DFT results

compound & symmetry & system & theory & remark & result & observed \\
\hline
dinickel germanide (Ni$_{2}$Ge) & P6$_{3}$/mmc & - & PET-MAD-S 1.6 (machine-learned potential) & - & average volume per atom 11.5 A^3/atom & - \\
NbTa$_{2}$K$_{3}$O$_{9}$ & P4/mmm & - & PBE0@PBE & - & calculated energy gap 4.15 eV & - \\
trigonal Se & P3121 & - & PET-MAD-S 1.6 (machine-learned potential) & - & average volume per atom 31.2 A^3/atom & volume = 27.10 Å³/atom (diffraction) \\
Co3Fe & Pm-3m & - & PBE & not the ground state & DOS within ~0.2 eV of E$_{F}$ 1.027 states/eV per atom; average band velocity magnitude at E$_{F}$ 3.386 10⁵ m/s; spin polarization near the Fermi level -65.19 %; largest on-site spin moment 2.623 μB & - \\
Zn$_{2}$GeSiN$_{4}$ & P2$_{1}$ & (001) plane strained biaxially by +1.5% & MACE-MPA-0 (machine-learned potential) & - & energy difference ΔE with respect to the unstrained lattice 5.388 meV atom⁻¹; half-trace of the in-plane stress tensor (compression negative) 5.090 GPa & - \\
NbTaV2Si4 & Pmmm & - & r2SCAN & doubtful: it includes the strain energy of another functional's geometry & formation energy per atom -0.27 eV per atom & - \\
W$_{4}$Se$_{7}$S & Cm & (001) plane strained biaxially by -3% & PBE+D3(BJ) & - & largest S–ligand distance in the first coordination shell 2.413 Å; perpendicular strain ε$_{⊥}$ along the (001) normal 0.937 % & - \\
tin monoxide (SnO) & Pmn2$_{1}$ & - & PBE+D3(BJ) & - & formation energy per atom -1.28 eV per atom & SnO (P4/nmm): formation enthalpy = -67.7 kcal/mol (291 K) \\
ZnMg$_{3}$O$_{4}$ & Pm$\bar{3}$m & under +0.75% shear between [001] and [110] & WC & - & average electron effective mass 0.28 mₑ & - \\
lithium aluminum telluride (LiAlTe$_{2}$) & R3m & - & PBE+D3(BJ) & - & B$_{0}$ 33 GPa & - \\
AlGa$_{3}$PAs$_{3}$ & Cm & (010) plane strained biaxially by +0.8% & r2SCAN & - & calculated minimum direct band gap 1.301 eV & - \\
In$_{2}$SeS & Pmn2$_{1}$ & - & HSE06 & - & calculated energy gap 1.84 eV & - \\
scandium aluminate (ScAlO$_{3}$) & C2/m & ε_[100] = -0.75%, uniaxial & rigid-ion Morse (force field) & - & energy difference ΔE with respect to the unstrained lattice 0.382 meV atom⁻¹; uniaxial stress (tension positive) -1.498 GPa & - \\
PdCoSi$_{4}$ & P4/mmm & - & WC+SOC & - & DOS within ~0.2 eV of E$_{F}$ 0.216 states/eV per atom & - \\
TaScSr$_{2}$O$_{6}$ & P4/mmm & under +3.6% shear between [110] and [001] & LDA & doubtful & hole effective mass m$_{h}$* harmonically averaged over directions 1.401 mₑ & - \\
GePb2C2 & R3m & - & LDA & - & DOS within ~0.2 eV of E$_{F}$ 0.132 states/eV per atom & - \\
Ge$_{3}$Si$_{5}$C$_{4}$ & P3m1 & - & PET-OMat-S (machine-learned potential) & - & elastic stiffness constant C$_{11}$ 204.4 GPa; elastic stiffness constant C$_{12}$ 50.21 GPa; elastic stiffness constant C$_{13}$ 32.90 GPa; elastic stiffness constant C$_{33}$ 128.3 GPa; elastic stiffness constant C$_{44}$ -89.61 GPa & - \\
Co$_{2}$CuO$_{2}$S$_{2}$ & Imma & - & PBE+U & doubtful & DOS within ~0.4 eV of E$_{F}$ 0.382 states/eV per atom & - \\
MnZnO$_{2}$ & C2/m & - & PBE+U & doubtful: differences from other cells or methods may come from unequal k-meshes, smearings or other settings & largest on-site spin moment 4.260 μB & - \\
gamma-TaNO & - & (001) plane strained biaxially by +1.6% & PBE0@PBE & - & calculated energy gap 4.13 eV & unstrained TaNO (C2/m): optical gap = 2.15 eV (roughly, at an unstated temperature) \\
zinc-blende cadmium selenide & F$\bar{4}$3m & - & HSE06 & - & calculated energy gap 1.09 eV & band gap = 1.7 eV (zincblende, 300 K) \\
ErHf & P-6m2 & - & r2SCAN+D3(BJ) & doubtful: it includes the strain energy of another functional's geometry & formation energy per atom 0.33 eV per atom & - \\
Mn3Co3Ga2N2 & Pmmm & -1% biaxial strain in the (100) plane & PBEsol & - & lattice parameter along the a axis 3.722 Å; length of lattice vector b 3.676 Å; unit cell dimension c 7.330 Å; crystallographic density D$_{x}$ 8.431 g/cc; avg. NN distance r$_{NN}$ 1.985 Å; shortest bond length from Co to its first coordination sphere 1.819 Å & - \\
t-hafnium oxide & - & (001) plane strained biaxially by +1.5% & AM05 & doubtful & hole effective mass m$_{h}$* harmonically averaged over directions 1.633 mₑ & - \\